DFT results

We ran r²SCAN on Pb at the Bi position (site 1 of 2) in GeBi2S2Te2 (R3m, no. 160) (on 1 of 8 sublattice sites) and found that its calculated max. energy gap near E_F is 0.803 eV and its calculated ε(lowest unoccupied) − ε(highest occupied) is 0.000 eV.
When the (101) surface of CuPt3Co2 (P4/mmm, no. 123) (film thickness 5.2 Å) is calculated with EAM (force field), the specific surface energy is 2.5 J/m2.
We ran GGA-PBEsol on F at the O position (next to 2 Ti and 1 W) in TiWO4 (I-4m2, no. 119) (12.5% F doping) and found that its density of electronic states g(E) within roughly 0.4 eV on either side of the Fermi level is 0.193 states/eV per atom.
When niobium disulfide (NbS2) (R3m, no. 160) is calculated with vdW-DF2, the cell volume per atom is 22 A^3/atom.
When CuCr3TiTe8 (R3m, no. 160) is calculated with SevenNet-l3i5 (machine-learned potential), the compression modulus is 34 GPa.
When neutral Zn on the Sc site (13-fold site) in ZnSc2Y (P4mm, no. 99) (32-atom cell, chemical potentials of the pure elements) is calculated with HSE (remark: doubtful: it includes the strain energy of another functional's geometry), the formation energy E_f is -0.1 eV.
We ran v2-sregTM on the (100) surface of Ru2Cr (C2/m, no. 12) (film thickness 9.3 Å) and found that its workfunction is 4.5 eV.
When chalcopyrite silver aluminium sulfide (I-42d, no. 122) is calculated with vdW-DF2, the calculated max. energy gap near E_F is 1.659 eV and the calculated ε(lowest unoccupied) − ε(highest occupied) is 1.659 eV. As measured, it has a band gap of 3.13 eV (single crystal, room-temperature gap).
We ran r²SCAN on a neutral missing La atom in Y3LaO6 (R3, no. 146) (periodic cell with 70 atoms) and found that its total magnetic moment per cell is 3 μ_B and its maximum site-projected spin moment is 0.599 μ_B.
When Ir4Sc2Mg2B (I4/mmm, no. 139) is calculated with SevenNet-0 (machine-learned potential) (remark: without LO-TO splitting), the top zone-centre optical mode is 518 cm⁻¹.
When the (11-20) surface of AgLiC2 (P-6m2, no. 187) (film thickness 3.8 Å) is calculated with PET-OMAD-S (machine-learned potential), the specific surface energy is 0.2 J/m2.
We ran r²SCAN on the (100) surface of ZrSbSe (Immm, no. 71) (film thickness 7.5 Å) and found that its specific surface energy is 1.1 J/m2.
When Zn substituting for Ni (next to 1 Cr and 11 Ni) in CrNi8 (I4/mmm) (1 in 24) is calculated with BEEF-vdW (remark: doubtful), the total magnetic moment per cell is 0.276 μ_B.
When a (110) film of Pd2AuBi (about 9 Å thick, with Cu for the outermost Au) is calculated with DFT-LDA, the workfunction is 4.7 eV.
We ran HSE on perovskite YGaO3 (Pnma) and found that its calculated max. energy gap near E_F is 5.831 eV and its calculated ε(lowest unoccupied) − ε(highest occupied) is 5.831 eV.
We ran r²SCAN on a neutral missing Br atom in CaNaClBr2 (Cmcm, no. 63) (periodic cell with 30 atoms) and found that its total magnetic moment per cell is 1 μ_B and its maximum site-projected spin moment is 0.084 μ_B.